{"formula": "MoN2Ta", "sg": "P-3m1", "xc": "DFT (LDA)", "E_form [eV per atom]": -1.11}
{"formula": "wurtzite CdTe(10-10) surface", "case": "16.2 Å film", "xc": "HSE06@PBE", "calculated VBM–CBM gap [eV]": 1.70, "expt.": "CdTe (P63mc): band gap 1.47 eV (film, UV-Vis absorption)"}
{"formula": "rock-salt SrTe", "xc": "vdW-DF-C09", "average volume per atom [Å^3/atom]": 35.9}
{"formula": "double perovskite Cs2AgInBr6", "sg": "Fm-3m", "case": "neutral Ag-on-In antisite, 40-atom cell", "xc": "DFT-PBEsol", "remark": "doubtful", "calculated widest gap in the density of states around E_F [eV]": 0.228, "expt.": "undoped Cs2AgInBr6 (Fm-3m): optical gap 2.36 eV (powder, diffuse reflectance)"}
{"formula": "As2BiGa3", "sg": "Cm", "xc": "DFT-PBE", "lattice parameter a [Å]": 21.97, "b-axis lattice constant [Å]": 4.232, "c-axis lattice parameter [Å]": 7.356, "∠(a, c) of the conventional cell [deg]": 109.4}
{"formula": "TiAl2", "sg": "Cmmm", "case": "(010) surface, 12.2 Å film", "xc": "DFT-r2SCAN", "electronic density of states near the Fermi level (within about 0.2 eV) [states/eV per atom]": 0.441}
{"formula": "Ag3CuO2", "sg": "R-3m", "xc": "DFT-PBE", "remark": "doubtful: the gap is so narrow that the bands may be crossed or inverted", "calculated VBM–CBM gap [eV]": 0.07}
{"formula": "Ge2SiN4", "sg": "Pm", "case": "Al substituting for Ge (site 3 of 4), 1 in 12", "xc": "DFT (LDA)", "remark": "doubtful", "total spin magnetic moment of the cell [μ_B]": 0.298, "largest atomic spin magnetic moment [μ_B]": 0.126}